CaMnFeP2 [I-4m2], -2% biaxial strain in the (001) plane by DFT-PBE -> calculated bandgap 0.00 eV
ZrSSe [P3m1] by GW (G0W0 from PBEsol) -> calculated bandgap 1.07 eV [expt.: ZrSSe (P-3m1): band gap = 1.46 eV (single crystal, n-type, approximate)]
Ti3Ta3Al2C4 [P3m1], +1% (10-10) biaxial strain by DFT-PBEsol -> calculated bandgap 0.00 eV
TaSi3Ge4 [P-4m2] by SCAN -> calculated bandgap 0.00 eV
K2AuFeH6 [P4/mmm] by AM05 -> calculated bandgap 0.00 eV
KLaZrTiO6 [P2/m] by hybrid DFT (HSE06) -> calculated bandgap 3.57 eV
GaAlNP [P3m1], ε_[11-20] = -1%, uniaxial by LAK -> calculated bandgap 0.00 eV
InGaAl2Se6 [Pm] by PBE0@PBE -> calculated bandgap 2.48 eV
PbGeSSe [Pmn21], in the SnGeSSe lattice by DFT (LDA) -> calculated bandgap 0.64 eV
WSSe [P-6m2] by HSE06@PBE -> calculated bandgap 1.32 eV [expt.: WSSe (P3m1): optical gap = 1.89 eV (film, 1 layer, 4 K, reflectance contrast and photoluminescence)]
Zn5S4Se [R3m] by DFT-PBEsol -> calculated bandgap 1.57 eV
K2SrCdSb2 [Pmc21] by HSE06+D3(BJ) -> calculated bandgap 0.99 eV
KAlSiO4 [P31c] by DFT (r2SCAN) -> calculated bandgap 5.22 eV
GaAl4Sb5 [Cm] by PBE0@PBE -> calculated bandgap 2.05 eV [expt.: Al0.8Ga0.2Sb (alloy, F-43m): band gap = 1.49 eV (300 K, cast ingot, p-type 8.6e17 to 2.8e18 cm-3, optical)]
HfTaO4 [P-4m2] by r2SCAN+rVV10 -> calculated bandgap 0.00 eV
Na2MgSiO4 [C2221] by HSE06@PBE -> calculated bandgap 5.49 eV